{"compound": "CaGe4O10Sr", "space_group": "P1, no. 1", "method": "MACE-MPA-0 (machine-learned potential)", "E_f [eV/atom]": -2.2}
{"compound": "barium strontium indium arsenide Ba2SrIn2As4", "space_group": "C2/m, no. 12", "method": "r2SCAN meta-GGA", "E_f [eV/atom]": -1.1}
{"compound": "Hf-Mo-Ga compound HfMo2Ga2", "space_group": "P4/mbm, no. 127", "method": "vdW-DF3-opt1", "remark": "doubtful: it includes the strain energy of another functional's geometry", "E_f [eV/atom]": -0.3}
{"compound": "At8Cd3Sn", "space_group": "Pm, no. 6", "method": "r2SCAN+rVV10", "E_f [eV/atom]": -0.7}
{"compound": "Ca2AuGe2", "space_group": "C2/m", "method": "PET-MAD-S 1.6 (machine-learned potential)", "E_f [eV/atom]": -0.8}
{"compound": "barium tin lead telluride BaSnPbTe3", "space_group": "C2/m, no. 12", "method": "BLYP", "remark": "doubtful: it includes the strain energy of another functional's geometry", "E_f [eV/atom]": -0.9}
{"compound": "Ta-Mo-Ir-Co compound Ta3MoIr8Co4", "space_group": "Cm, no. 8", "method": "HSE06 hybrid DFT", "E_f [eV/atom]": -0.4}
{"compound": "AlNbO4", "space_group": "C2/c", "method": "MACE-MPA-0 (machine-learned potential)", "E_f [eV/atom]": -2.8}
{"compound": "lanthanum platinum germanide LaPtGe2", "space_group": "Cmcm, no. 63", "method": "rev-vdW-DF2", "remark": "doubtful: it includes the strain energy of another functional's geometry", "E_f [eV/atom]": -1.0}
{"compound": "barium ruthenium oxide BaRuO4", "space_group": "P2_1/c, no. 14", "method": "HSE06 hybrid DFT", "E_f [eV/atom]": -1.6}
{"compound": "strontium indium oxide SrIn2O4", "space_group": "P2_1/m, no. 11", "method": "DFT (PBEsol)", "E_f [eV/atom]": -2.0}
{"compound": "LaIr2B2C", "space_group": "I4/mmm", "method": "r2SCAN meta-GGA", "E_f [eV/atom]": -0.7}
{"compound": "Mg-Rh-Bi compound Mg5Rh6Bi", "space_group": "Cmmm, no. 65", "method": "N12", "remark": "doubtful: it includes the strain energy of another functional's geometry", "E_f [eV/atom]": -0.5}
{"compound": "CdCs2GeS4", "space_group": "I-4, no. 82", "method": "HSE06 hybrid DFT", "E_f [eV/atom]": -0.9}
{"compound": "ScCu2Ag3", "space_group": "Imm2", "method": "MS2", "remark": "doubtful: it includes the strain energy of another functional's geometry", "E_f [eV/atom]": -0.1}
{"compound": "magnesium silver gallium selenide MgAgGaSe3", "space_group": "Cm, no. 8", "method": "DFT (PBEsol)", "E_f [eV/atom]": -0.7}
{"compound": "Pd-Cu compound Pd3Cu2", "space_group": "P4/mmm, no. 123", "method": "optB88-vdW", "remark": "doubtful: it includes the strain energy of another functional's geometry", "E_f [eV/atom]": -0.1}
{"compound": "Ru-Ni-Ga compound RuNi4Ga5", "space_group": "P4/mmm, no. 123", "method": "r2SCAN-L", "remark": "doubtful: it includes the strain energy of another functional's geometry", "E_f [eV/atom]": -0.3}
{"compound": "RuNi4", "space_group": "Immm", "method": "SevenNet-0 (machine-learned potential)", "E_f [eV/atom]": 0.1}
{"compound": "As4Cs8KNaRb2", "space_group": "Imm2, no. 44", "method": "DFT-LDA", "remark": "doubtful: it includes the strain energy of another functional's geometry", "E_f [eV/atom]": -0.5}
{"compound": "bismuth aluminum telluride BiAlTe3", "space_group": "P2_1/m, no. 11", "method": "MS0", "remark": "doubtful: it includes the strain energy of another functional's geometry", "E_f [eV/atom]": -0.3}
{"compound": "Ca-Zn-Al-Sn compound Ca3ZnAl3Sn2", "space_group": "P-62m, no. 189", "method": "HSE06 hybrid DFT", "remark": "doubtful: it includes the strain energy of another functional's geometry", "E_f [eV/atom]": -0.4}
{"compound": "L21 Au2InY", "method": "r2SCAN+SOC", "E_f [eV/atom]": -0.8}
{"compound": "RuNi2Cu2Al5", "space_group": "P4/mmm", "method": "MS-PBEl", "remark": "doubtful: it includes the strain energy of another functional's geometry", "E_f [eV/atom]": -0.6}
{"compound": "LaIn2S4", "space_group": "Cmmm", "method": "PET-OMAD-S (machine-learned potential)", "E_f [eV/atom]": -0.9}
{"compound": "calcium indium germanide CaInGe", "space_group": "P6_3/mmc, no. 194", "method": "N12", "remark": "doubtful: it includes the strain energy of another functional's geometry", "E_f [eV/atom]": -0.3}
{"compound": "X2-Y2SiO5", "space_group": "C2/c", "expt.": "formation enthalpy -2868 kJ/mol, or -3.716 eV/atom (high-temperature drop solution calorimetry)", "method": "MS0", "remark": "doubtful: it includes the strain energy of another functional's geometry", "E_f [eV/atom]": -3.6}
{"compound": "Bi2GeSe5Sn", "space_group": "Cm, no. 8", "method": "DFT-LDA", "remark": "doubtful: it includes the strain energy of another functional's geometry", "E_f [eV/atom]": -0.2}
{"compound": "W-Pt-Ni compound W2Pt4Ni3", "space_group": "C2/m, no. 12", "method": "rVV10", "remark": "doubtful: it includes the strain energy of another functional's geometry", "E_f [eV/atom]": -0.2}
{"compound": "Cr4Ga", "space_group": "I4/m", "method": "TM", "remark": "doubtful: it includes the strain energy of another functional's geometry", "E_f [eV/atom]": 0.0}
{"compound": "MoVTe4", "space_group": "Cm", "system": "sheet, 1 layer", "method": "DFT-LDA", "remark": "doubtful: it includes the strain energy of another functional's geometry", "E_f [eV/atom]": -0.2}
{"compound": "Ca-Y-Cu-Ga compound CaYCu2Ga4", "space_group": "Amm2, no. 38", "method": "DFT (PBEsol)", "E_f [eV/atom]": -0.5}